First-principles data

According to HSE06 hybrid DFT, Ti₂IrSi₂ (Immm) has a theoretical bandgap energy of 0.00 eV.
At the r2SCAN+rVV10 level, Ta₂VCN₂ (Ama2) shows a volume of 10.9 Å³ per atom.
According to HSE06 hybrid DFT, CsCl-type LaZn (Pm-3m) has a mean density of states in a window of roughly ±0.2 eV centred on EF of 0.848 states/eV per atom and a Fermi-surface average of vF of 4.416 10⁵ m/s.
According to HSEsol+SOC, ZrRh₂Zn (Fm3̄m) has a theoretical bandgap energy of 0.00 eV.
According to WC, Y₂PtGa₃ (Cm) has a theoretical bandgap energy of 0.00 eV.
According to GGA-PBEsol, Ca2AuCu (Amm2) (remark: without LO-TO splitting) has a top zone-centre optical mode of 200 1/cm.
According to r2SCAN meta-GGA, ordered Zr₀.₅Ti₁.₅Mo₃Cr (R3m) (using the Hf₃ZrMo₆Cr₂ cell parameters) has an average nearest-neighbor distance ⟨dNN⟩ of 2.745 Å and an average distance from the Ti site to its 16 nearest neighbors of 3.116 Å.
At the PBEsol+DMFT level, Mg₂ZnCu₂O₅ (Imm2) (using the Mg₂ZnCd₂O₅ cell parameters) shows a max. long-lived d moment (PM state) of 0.959 μ_B and a largest instantaneous d-electron local moment of 0.982 μ_B.
At the r2SCAN meta-GGA level, CsGaSbH (P3m1) shows a formation energy from the elements of -0.43 eV per atom.
At the HISS level, FeIr₇ (Fm3̄m) (remark: not the ground state) shows a frequency of the lowest Γ-point optical mode (negative values denote imaginary frequencies) of 106.9 1/cm.
At the PBEsol+U level, CsRbK₂ZnP₂ (R3m) shows an average electron effective mass of 0.27 mₑ.
According to r2SCAN meta-GGA, RuAsTe (P2₁/c) (strained +3.6% in shear between [100] and [010]) has a theoretical bandgap energy of 1.02 eV.
At the r2SCAN meta-GGA level, Sr2LaRuO6 (P-1) (remark: not the ground state) shows a highest spin magnetic moment among all atomic sites of 1.832 μ_B.
According to rVV10, CaBa₂Br₆ (R3̄m) (remark: doubtful) has an average electron effective mass of 0.33 mₑ.
At the GLLB-SC level, BaGeF6 (R-3m) shows a theoretical Eg (direct) of 10.24 eV.
According to r2SCAN meta-GGA, L12 Ag₃In (under uniaxial strain of +1% in the [111] direction) has a mean density of states in a window of roughly ±0.2 eV centred on EF of 0.290 states/eV per atom and a Fermi-surface average of vF of 12.67 10⁵ m/s.
At the HSE06 hybrid DFT level, Ni₂Cu₂Al (I4/mmm) (remark: doubtful: it relaxed to a cell whose proportions differ from the given one's by over 8%) shows a volume of 11.6 Å³ per atom.
At the B3LYP level, SiGe (P3m1) (at 4.5 GPa) shows a theoretical bandgap energy of 1.65 eV. In experiments on Si0.5Ge0.5 (alloy, amorphous), the optical gap is 1.45 eV (film, hydrogenated a-Si,Ge:H, about 50 at.% Ge, glow discharge, Tauc plot).
At the EAM (force field) level, MgAg₂Cu (I4/mmm) (remark: without LO-TO splitting) shows a top zone-centre optical mode of 317 1/cm.
At the HSE06 hybrid DFT level, MgGeN2 (I-42d) shows a theoretical bandgap energy of 3.99 eV. As measured, MgGeN2 (Pna21) has a band gap of 4.28 eV (film, optical transmittance).
At the HSE06+BSE level, ordered Hf₀.₅Zr₀.₅GeO₄ (Cm) (using the HfTiGe₂O₈ cell parameters) shows a binding energy of the lowest Q = 0 exciton of 0.937 eV, a first bright exciton energy EX of 5.387 eV and a n at 589 nm including e–h interaction of 1.987.
At the PET-OMat-S (machine-learned potential) level, ordered Mg₀.₆Zn₀.₄O (C2/m) shows a frequency of the lowest Γ-point optical mode (negative values denote imaginary frequencies) of 128.5 1/cm, an average κL at room temperature of 7.333 W/(m·K) and a mean κ_lat of the monoisotopic crystal at room temperature of 7.443 W/(m·K).
According to GGA-PBEsol, L12 Pt₃Mg has a volume of 14.9 Å³ per atom. Experiment gives Pt3Mg (P4/mmm) a volume of 14.00 Å³/atom (diffraction).
According to HSE12s, LiNbRhIn (F-43m) has a theoretical Eg (direct) of 1.373 eV.
According to MACE-MPA-0 (machine-learned potential), BaMnGa2Ge (P4/mmm) (+2.4% biaxial strain in the (100) plane, other dimensions held) (remark: without LO-TO splitting) has a top zone-centre optical mode of 252 1/cm.
According to DFT-LDA, MoAs (P4/nmm) (using the MoSi cell parameters) has a frequency of the lowest Γ-point optical mode (negative values denote imaginary frequencies) of 173.2 1/cm.
At the HSE12 level, La₂SSeH₂ (P3̄m1) shows a theoretical bandgap energy of 3.21 eV.
At the WC level, MgY₃N (Pm3̄m) shows a mean density of states in a window of roughly ±0.2 eV centred on EF of 1.084 states/eV per atom.
According to r2SCAN meta-GGA, NbV₂Al₃ (C2/m) has a mean density of states in a window of roughly ±0.4 eV centred on EF of 0.616 states/eV per atom, a highest Gamma-point phonon wavenumber of the calculated cell of 372.2 1/cm and a mixing energy relative to VAl and NbAl in the Cmmm structure of 5.203 meV per atom.
According to GGA-PBEsol, Föppl-structure LiO (+1.6% biaxial strain parallel to (101̄0)) (remark: without LO-TO splitting) has a top zone-centre optical mode of 819 1/cm. Experimentally, unstrained LiO (P63/mmc) has a highest zone-centre phonon of 788 cm⁻¹ (powder, Raman).
At the GGA-PBEsol level, WAl₂ (Cmcm) shows an EPC constant λ of 0.169 and an electron MFP at room temperature of 10.86 nm.
At the SevenNet-0 (machine-learned potential) level, NaIn₃Sb₂Te₂ (P4̄m2) shows a volume of 38.4 Å³ per atom.